{"formula": "CdZnRu2Cr", "sg": "Pmmn", "case": "with the lattice vectors of CrRu2ZnGa", "xc": "BEEF-vdW", "magnetization M [μB per atom]": 0.1}
{"formula": "AgCoRu6", "sg": "Pm-3", "xc": "GAM", "remark": "doubtful", "magnetization M [μB per atom]": 0.6}
{"formula": "Ni3Co3Ru", "sg": "R3m", "case": "under biaxial strain of +0.75% in the (0001) plane", "xc": "DFT-PBEsol", "magnetization M [μB per atom]": 0.9}
{"formula": "L12 Pt3Ni", "sg": "Pm-3m", "xc": "DFT-PBEsol", "remark": "doubtful", "magnetization M [μB per atom]": 0.3}
{"formula": "Al2Pt4MnV", "sg": "P4mm", "case": "under +1.5% shear between [100] and [001]", "xc": "DFT-HSE06", "magnetization M [μB per atom]": 0.0}
{"formula": "Ni6Cu2Zn", "sg": "Fmmm", "xc": "DFT-r2SCAN", "magnetization M [μB per atom]": 0.4}
{"formula": "Al5CoIr4", "sg": "P4/mmm", "case": "under biaxial strain of +1.2% in the (001) plane", "xc": "MS2", "magnetization M [μB per atom]": 0.1}
{"formula": "V3MoO8", "sg": "P2/m", "xc": "HSE03", "magnetization M [μB per atom]": 0.3}
{"formula": "Mg3NiMn2", "sg": "P4/mmm", "case": "with the lattice vectors of Mn2NiAl3", "xc": "DFT-PBEsol", "magnetization M [μB per atom]": 0.9}
{"formula": "CsNiF3 (cesium nickel fluoride)", "sg": "Pm-3m", "xc": "DFT-PBEsol", "magnetization M [μB per atom]": 0.0, "experiment": "CsNiF3 (phase not stated): saturation moment per atom 0.12 μB (4.2 K, not the form ordering near 2.7 K)"}
{"formula": "PtFeMnTi", "sg": "Pmmm", "case": "uniaxially strained by +1.2% along [001]", "xc": "MVS", "remark": "doubtful", "magnetization M [μB per atom]": 1.2}
{"formula": "AgNiI4", "sg": "C2", "case": "+4.5% shear strain between [010] and [100]", "xc": "DFT-r2SCAN", "magnetization M [μB per atom]": 0.0}
{"formula": "LaMnGe", "sg": "P4/nmm", "case": "+2% uniaxial strain along [001]", "xc": "DFT-PBEsol", "magnetization M [μB per atom]": 0.6}
{"formula": "Fe3Sn2", "sg": "R-3m", "case": "at 6 GPa", "xc": "DFT-r2SCAN", "magnetization M [μB per atom]": 1.3, "experiment": "Fe3Sn2 (R-3m): net moment 1.26 μB/atom (roughly, at 5 K, by magnetometry, on a single crystal)"}
{"formula": "SnMnSe4", "sg": "P2/m", "case": "moments alternating up-down-up-down", "xc": "r²SCAN+rVV10", "magnetization M [μB per atom]": 0.0}
{"formula": "Ni4Co15Fe", "sg": "P4/mmm", "xc": "MS-B86bl", "magnetization M [μB per atom]": 1.6}